InGaAlP3 (No. 156), biaxially strained by +2% in the (0001) plane by GGA-PBEsol -> volume per atom 22.6 Å^3/atom
Ba2HgFeS4 (No. 123) by GGA-PBEsol -> volume per atom 27.3 Å^3/atom
Cs2CdSnBr5Cl (No. 38), at 6 gigapascals by SevenNet-0 (machine-learned potential) -> volume per atom 31.3 Å^3/atom
CaC2 (calcium acetylide) (No. 139) by GGA-PBEsol -> volume per atom 15.4 Å^3/atom [lab value: CaC2 (P-1): volume = 16.32 Å³/atom (diffraction)]
ordered Hf0.5Zr0.5N (No. 43) by PET-MAD-S 1.6 (machine-learned potential) -> volume per atom 11.8 Å^3/atom
rock salt sodium bromide (No. 225) by GGA-PBE -> volume per atom 27.3 Å^3/atom [lab value: volume = 26.65 Å³/atom (305 K, diffraction)]
Be15V6Mn8 (No. 225) by GGA-PBE -> volume per atom 10.0 Å^3/atom
MgZn4O5 (R-3m) by GGA-PBE -> volume per atom 10.1 Å^3/atom